Crystal & Space group & Case & lab value & Functional & Remark & Result \\
\hline
NiPdSi$_2$ & Pmn2$_1$ & - & - & SevenNet-l3i5 (machine-learned potential) & - & shear modulus (Hill average) 36.03 GPa; Young's modulus (Hill average) 100.4 GPa \\
CdCl$_8$Li$_4$Na$_2$ & I4/mmm & neutral Cl antisite on the Li site (Cl$_{Li}$), 30-atom cell, from the pure elements & - & SevenNet-0 (machine-learned potential) & doubtful: the cell, or its vacuum, may be too small for this result & formation energy 4.03 eV \\
GeSc2Te4 & I-4m2 & (100) surface, 8.9 Å film & - & SCAN & - & electron affinity 4.20 eV \\
N$_3$NbTa$_2$ & P$\bar{6}$ & neutral Ta vacancy (V$_{Ta}$) (6-fold site), 36-atom cell, from the pure elements & - & PET-OMat-S (machine-learned potential) & - & formation energy 3.29 eV \\
InSb$_3$Te$_6$ & Cm & ultrathin sheet, 1 layer & - & PET-MAD-S 1.6 (machine-learned potential) & doubtful: it includes the strain energy of another functional's geometry & formation energy -0.20 eV/atom \\
HfTiC & Cmmm & (100) surface, 3.5 Å film & - & MACE-MPA-0 (machine-learned potential) & - & surface energy 2.00 J/m2 \\
ordered InAs$_{0.75}$Sb$_{0.25}$ & I$\bar{4}$2m & - & - & GFN1-xTB (tight binding) & - & highest zone-centre vibration of the computed cell 223.3 cm⁻¹ \\
AuInLa & P$\bar{6}$2m & - & - & r²SCAN & - & density of states within about 0.4 eV of the Fermi level 0.511 states/eV per atom \\
δ-H$_2$Ti(111) & Fm$\bar{3}$m & 17.9 Å film & - & PBE & - & distance between the film's outermost nuclei 17.07 Å; shortest distance between two atoms 1.894 Å \\
BiSbSeTe$_2$ & - & ultrathin sheet & - & revTPSS & doubtful: it includes the strain energy of another functional's geometry & formation energy -0.22 eV/atom \\
Ga$_2$Th & P6/mmm & Pb dopant on a Ga site (Pb$_{Ga}$), under -0.75% of biaxial strain in the (0001) plane, 1 in 16 & - & r²SCAN & - & substitution energy 1.89 eV \\
ordered In$_{0.5}$Al$_{0.5}$P$_{0.5}$As$_{0.5}$ & Cc & - & - & SevenNet-l3i5+D3(BJ) (machine-learned potential) & - & formation energy -0.36 eV/atom \\
sulvanite Cu$_3$S$_4$V & P$\bar{4}$3m & - & band gap 1.55 eV (powder, optical spectroscopy) & B3LYP+D3(BJ) & - & theoretical widest gap near the Fermi level 2.390 eV; theoretical gap between filled and empty levels 2.390 eV \\
C$_2$SiTa & P3m1 & neutral interstitial H atom (H$_{i}$), 36-atom cell, from the pure elements & - & PBEsol & - & formation energy 0.72 eV \\
K$_3$NbO$_8$ & I$\bar{4}$2m & neutral O vacancy (V$_{O}$) (3-fold site), 24-atom cell, from the pure elements & - & r²SCAN & - & formation energy -0.12 eV \\
ordered GaTe$_{0.5}$Se$_{0.5}$ & P6$_3$mc & ultrathin sheet, 3 layers & - & PBE+D3(BJ) & doubtful & ionization potential 4.48 eV \\
ordered LuAl$_{0.5}$Ga$_{0.5}$O$_3$ & R3 & - & - & PBE & - & electron effective mass 0.40 m_e \\
GeTe$_4$Zr(110) & Cmc2$_1$ & 11.6 Å film & - & PBE & - & surface energy 0.50 J/m2 \\
C$_4$Ti$_3$W & R$\bar{3}$m & neutral W antisite on the Ti site (W$_{Ti}$) (site 2 of 2), 32-atom cell & - & r²SCAN & - & mean outward shift of the defect site's first shell of neighbours -0.010 Å; largest shift of a host atom 0.026 Å \\
Pb$_2$SeSnTe$_2$ & Cm & - & - & r²SCAN & - & formation energy -0.46 eV/atom \\
MoIr & R-3m & (10-10) surface, 6.3 Å film & - & r2SCAN+rVV10 & - & work function 4.72 eV \\
ZrTiSe2Te2 & - & I substituting for Se (next to 2 Ti and 1 Zr) in a sheet, 12.5% I & - & PBE & - & height between the outermost atoms 3.615 Å; mean distance from the doped site to its 3 nearest neighbours 2.971 Å; change in area per atom 0.958 % \\
Hf2ZrSnO8 & P1 & - & - & PBEsol & - & density 8.299 g/cm³; mean distance to the nearest neighbour 2.041 Å; lattice constant a 5.104 Å; lattice constant b 5.125 Å; lattice constant c 5.365 Å; mean distance from Zr to its 7 nearest neighbours 2.159 Å \\
AsGa$_3$PSb & P3m1 & neutral P antisite on the Ga site (P$_{Ga}$) (next to 1 P and 3 Sb), 24-atom cell, from the pure elements & - & PET-OMat-S (machine-learned potential) & - & formation energy 1.53 eV \\